DFT results

We ran HSE06 on GeLi2S4Zn [Pc, No. 7] and found that its calculated Eg^dir is 4.02 eV and its calculated Eg^SOC is 3.88 eV. When it is measured, the band gap is 3.49 eV (β, monoclinic).
We ran HSE06 on Ag2CsI3 [P2_1, No. 4] and found that its calculated Eg^dir is 3.34 eV and its calculated Eg^SOC is 3.10 eV.
We ran HSE06 on Ca12NaSbSn4Te18 [P4mm, No. 99] and found that its calculated Eg^dir is 0.95 eV and its calculated Eg^SOC is 0.82 eV.
When LiO6Pr2Sb [P2_1/c, No. 14] is calculated with HSE06 (remark: 4f levels left out), the calculated Eg^dir is 6.25 eV.
We ran PBEsol on scheelite-type LuVO4 [I41/a] and found that its calculated Eg^dir is 2.55 eV. As measured, LuVO4 (I41/amd) has a band gap of 3.8 eV (single crystal).
When Cl2O3Si2 [C2, No. 5] is calculated with HSE06, the calculated Eg^dir is 7.31 eV.
When K6MgSi8 [Pa-3, No. 205] is calculated with HSE06, the calculated Eg^dir is 2.60 eV, the mass density is 1.57 g/cm3 and the ΔE vs. competing phases is 30 meV per atom.
When LaO6SbTi [P312, No. 149] is calculated with HSE06, the calculated Eg^dir is 4.88 eV, the mass density is 5.51 g/cm3 and the ΔE vs. competing phases is -13 meV per atom.
We ran r2SCAN on HfMgNa2Te4 [P2/m, No. 10] and found that its calculated Eg^dir is 0.61 eV and its calculated Eg^SOC is 0.35 eV.
We ran HSE06 on Ba2IrNbO6 [Fm-3m, No. 225] and found that its calculated Eg^dir is 3.00 eV, its calculated Eg^SOC is 2.80 eV, its mass density is 8.25 g/cm3 and its ΔE vs. competing phases is -4 meV per atom.
We ran HSE06 on NaOH·H2O [P21/c] and found that its calculated Eg^dir is 5.99 eV.
When NaO4SnTl [Pnma, No. 62] is calculated with HSE06, the calculated Eg^dir is 1.80 eV.
We ran r2SCAN+rVV10 on BiLaOS2 [P2_1/m, No. 11] and found that its calculated Eg^dir is 1.02 eV. In experiments on BiLaOS2 (layered BiS2-type, P4/nmm), the band gap is 1.1 eV (ceramic, 300 K, ultraviolet photoemission).
When lead(IV) oxide [P4/nmm, No. 129] is calculated with HSE06, the calculated Eg^dir is 1.98 eV.
When BiO2SSb [P2_1/m, No. 11] is calculated with r2SCAN+D4, the calculated Eg^dir is 2.28 eV.
We ran r2SCAN on Al2Cu3O6Sc [P6_3/mcm, No. 193] and found that its calculated Eg^dir is 2.39 eV.